Compound & Space group & System & experimental value & Theory & Remark & Volume [Å3/atom] \\
\hline
ordered InGa$_{0.5}$Al$_{0.5}$S$_3$ & No. 187 & pressurized to 4 GPa & - & PET-OMAD-S (machine-learned potential) & - & 19.8 \\
Be$_2$Mn & No. 194 & - & - & PET-OMat-S (machine-learned potential) & - & 8.4 \\
face-centered cubic tantalum & - & - & Ta (P-421m): volume = 18.41 Å³/atom (diffraction) & SCAN & - & 18.1 \\
WAl & No. 123 & - & - & r2SCAN & - & 15.3 \\
Ge2SeTe & R-3m & - & - & PBEsol & - & 23.6 \\
Bi3SbPO4Cl & Cm & +1.2% biaxial strain in the (001) plane & - & CHGNet 0.3.0 (machine-learned potential) & - & 20.0 \\
Al$_3$Sn & No. 139 & - & - & PBE+D3(BJ) & - & 18.9 \\
beta-quartz germanium dioxide & - & - & GeO2 (P42/mnm): volume = 9.26 Å³/atom (diffraction) & PET-OMAD-S+D3(BJ) (machine-learned potential) & - & 16.2 \\
SnO$_2$ (tin dioxide) & No. 137 & - & SnO2 (P42/mnm): volume = 11.91 Å³/atom (diffraction) & PW91 & - & 11.9 \\
AgCu$_2$Pt & No. 216 & pressurized to 6 GPa & - & MS2 & - & 13.4 \\
InGaSnO5 & P2/m & -3% biaxial strain in the (001) plane & - & PET-MAD-S 1.6 (machine-learned potential) & - & 12.5 \\
rhombohedral CsGeCl3 & R3m & - & - & rSCAN & - & 31.7 \\
Fe$_6$PtGe & No. 123 & -2.4% [001] uniaxial strain & - & PBE & - & 12.4 \\
TiCoAs & No. 62 & - & - & PBE & - & 13.6 \\
SnO (tin monoxide) & No. 36 & pressurized to 6 GPa & SnO (Cmc21) at ambient pressure: volume = 19.88 Å³/atom (diffraction) & LDA & doubtful & 14.8 \\
Cd3ZnSe4 & Pm & +2.4% uniaxial strain along [100] & - & PET-OMAD-S (machine-learned potential) & - & 26.9 \\